First-principles data

According to r²SCAN+D3(BJ), phosphorus in Pm-3m, no. 221 has a volume per atom of 14.1 Å^3/atom. In experiments on P (Cmce), the volume is 19.03 Å³/atom (293 K, diffraction).
At the MACE-MPA-0 (machine-learned potential) level, Cs2RhCl4IBr in I4mm, no. 107 (remark: doubtful: it relaxed to a cell whose proportions differ from the given one's by over 8%) shows a volume per atom of 36.0 Å^3/atom.
According to PBEsol, LaMnSiN in P4/nmm (-3.6% uniaxial strain along [001]) has a volume per atom of 15.0 Å^3/atom.
At the MACE-MPA-0 (machine-learned potential) level, SrCaSiO4 in Cmcm shows a volume per atom of 11.7 Å^3/atom. Measurements on SrCaSiO4 (Pna21) find a volume of 13.21 Å³/atom (diffraction).
According to PBEsol, Y2CuAgO4 in P-6m2, no. 187 has a volume per atom of 15.6 Å^3/atom.
According to SevenNet-l3i5 (machine-learned potential), Tl3NbO4 in I-42m, no. 121 has a volume per atom of 23.8 Å^3/atom.
At the PBEsol level, TaNi5 in P-62m, no. 189 shows a volume per atom of 11.4 Å^3/atom.
At the r2SCAN level, In2BiS4 in Imma (+4.5% uniaxial strain along [010]) shows a volume per atom of 26.0 Å^3/atom.
At the PET-MAD-S 1.6 (machine-learned potential) level, Cu2CoS3 in Pmmn (+1% uniaxial strain along [001]) shows a volume per atom of 17.4 Å^3/atom.
According to rev-vdW-DF2, Se2I in C2/m, no. 12 has a volume per atom of 31.0 Å^3/atom.
According to LDA, Sb2NaTe4 in P3m1, no. 156 has a volume per atom of 32.0 Å^3/atom.
According to rVV10, Mn5In2Al in I4/mmm, no. 139 has a volume per atom of 14.6 Å^3/atom.
At the EAM (force field) level, TiMo3 in Fm-3m (+1% biaxial strain in the (111) plane) shows a volume per atom of 16.2 Å^3/atom.
At the r2SCAN level, InGaTe2 in I222, no. 23 shows a volume per atom of 31.0 Å^3/atom.
At the PBEsol level, Sr4Ir4Ga2SnGe in I4mm, no. 107 shows a volume per atom of 23.3 Å^3/atom.
According to r²SCAN+rVV10, YGaI2Cl2 in P-1, no. 2 (under biaxial strain of +2% in the (001) plane) has a volume per atom of 35.8 Å^3/atom.
According to PBEsol, double perovskite NaLa2TaO6 (under biaxial strain of -1.5% in the (001) plane) has a volume per atom of 13.5 Å^3/atom.
According to PBEsol, potassium hexafluoroiodate in R-3m, no. 166 has a volume per atom of 18.3 Å^3/atom.
At the EAM (force field) level, Pd4Ag in R-3m (-2% uniaxial strain along [11-20]) shows a volume per atom of 15.1 Å^3/atom.
At the PET-OMat-S (machine-learned potential) level, FeCu2 in P2_1/m, no. 11 (remark: not the ground state) shows a volume per atom of 11.8 Å^3/atom.
According to PBEsol, Li9NTe3 in Pm-3m, no. 221 has a volume per atom of 16.9 Å^3/atom.
At the WC level, PtZn7 in Fm-3m, no. 225 (under biaxial strain of +1% in the (110) plane) (remark: doubtful: the k-mesh, or the interpolation on it, may be too coarse) shows a volume per atom of 13.7 Å^3/atom.
According to r²SCAN+D3(BJ), RbCdCl2Br in P4/mmm (+1% uniaxial strain along [001]) has a volume per atom of 29.5 Å^3/atom.
According to r2SCAN, SrCaFeN2 in C2/m, no. 12 (uniaxially strained by -2.25% along [100]) has a volume per atom of 17.5 Å^3/atom.